DFT results

Compound  Symmetry  Case  Method  Remark  Result  lab value
TaWC2  C2/m, #12  -2.25% biaxial strain in the (001) plane  MACE-MPA-0 (machine-learned potential)  -  strain energy E_s 22.28 meV atom⁻¹; ⟨σ_∥⟩ (tension positive) -14.96 GPa  -
BaMnIn4O8  Imm2, #44  -  PBE+U  -  formation energy from the elements -1.96 eV per atom  -
Ba2GaSbO6  P4/mmm  -  DFT (PBE)  -  C44 93.29 GPa; ν_VRH 0.223; polycrystalline longitudinal elastic wave velocity v_l 5.923 km s⁻¹; transverse sound velocity v_t of the polycrystalline aggregate 3.536 km s⁻¹; Debye temperature from elastic constants 486.2 K  -
tetragonal lanthanum oxide fluoride  P4/nmm, #129  -  MACE-MPA-0 (machine-learned potential)  -  average volume per atom 16.4 A^3/atom  volume 16.32 Å³/atom (diffraction)
SnMgSeTe  R3m, #160  -  PET-OMAD-S (machine-learned potential)  -  C44 30.72 GPa; ν_VRH 0.285; polycrystalline longitudinal elastic wave velocity v_l 3.765 km s⁻¹; transverse sound velocity v_t of the polycrystalline aggregate 2.065 km s⁻¹; Debye temperature from elastic constants 231.4 K  -
TaMo3S8  -  2D slab, on the lattice of TaMo3Se8  DFT (PBEsol)  -  workfunction 5.93 eV  -
Zr2PtNiSi4  Pm, #6  +1% biaxial strain in the (001) plane  DFT-LDA  -  density of states within about 0.2 eV of the Fermi energy 0.307 states/eV per atom  -
V3AlO6  R3, #146  -  MACE-MPA-0 (machine-learned potential)  -  average volume per atom 22.8 A^3/atom  -
SnGeSiN4  Cm, #8  +1% biaxial strain in the (001) plane, other dimensions held  PET-OMat-S+D3(BJ) (machine-learned potential)  -  strain energy E_s 3.678 meV atom⁻¹; ⟨σ_∥⟩ (tension positive) 5.502 GPa  -
GaB2As3  P3m1, #156  -  DFT (PBEsol)  -  C44 65.48 GPa; ν_VRH 0.214; empirical-model Hv 11.03 GPa; polycrystalline longitudinal elastic wave velocity v_l 6.141 km s⁻¹; transverse sound velocity v_t of the polycrystalline aggregate 3.702 km s⁻¹; Debye temperature from elastic constants 479.5 K  -
LiFeS2O8  C2/m  at 4 GPa  SCAN  -  maximum spin magnetic moment on a single atom 4.182 Bohr magnetons  LiFeS2O8 (P21/c) at ambient pressure: ordered moment 4.33 μB (for Fe, 1.85 K, neutron powder diffraction)
CsAu3Se2  P-3m1, #164  -  MACE-MPA-0+D3(BJ) (machine-learned potential)  doubtful: it relaxed to a cell whose proportions differ from the given one's by over 8%; without LO-TO splitting  top zone-centre optical mode 234 cm-1  -
MnP-type WP  Pnma  -  rSCAN  -  density of states within about 0.2 eV of the Fermi energy 0.395 states/eV per atom  -
Ta6AuCu  Pm-3  -  EAM (force field)  without LO-TO splitting  top zone-centre optical mode 211 cm-1  -
RuIr  R-3m, #166  -  DFT (r2SCAN)  -  density of states within about 0.2 eV of the Fermi energy 0.880 states/eV per atom; Fermi-surface average of v_F 7.134 10⁵ m/s  -
Ba3C  P63/mcm, #193  -  PBE+D3(BJ)  -  average volume per atom 44.6 A^3/atom  -
NbWO4  Cmmm  +1.2% biaxial strain in the (001) plane  DFT (PBE)  -  density of states within about 0.2 eV of the Fermi energy 0.511 states/eV per atom; strain energy E_s 5.395 meV atom⁻¹; ⟨σ_∥⟩ (tension positive) 6.080 GPa  -
InGaAsBi  Pmm2, #25  -  PET-OMAD-S (machine-learned potential)  -  formation energy from the elements -0.05 eV per atom  -
LuLiH2F2  R3m, #160  -  PBE+D3(BJ)  -  average volume per atom 11.5 A^3/atom  -
Co4HfZrSi4  Cmmm  +1.5% biaxial strain in the (001) plane  DFT (PBEsol)  -  unit-cell edge length a 5.307 angstrom; b 9.696 angstrom; c-axis lattice parameter 5.184 angstrom; D_calc 7.692 g/cc; average nearest-neighbor distance 2.355 angstrom; min. Co–1NN distance 2.232 angstrom  -
SnF4 (stannic fluoride)  I4/mmm, #139  -  rev-vdW-DF2  doubtful  m_h* (harmonic average over directions) 3.176 mₑ  -
GaAl5PSb4As  Pm, #6  -0.75% biaxial strain in the (100) plane  DFT (PBE)  -  calculated energy band gap 0.46 eV  -
Sr2IrMnO6  P21/c, #14  -  DFT (r2SCAN)  -  magnetic moment per atom 0.20 Bohr magnetons per atom  -
wurtzite indium monophosphide  P63mc, #186  -  hybrid DFT (HSE06)  -  calculated energy band gap 1.10 eV  InP (P63mc): band gap 1.42 eV (nanostructure, 300 K, photoluminescence)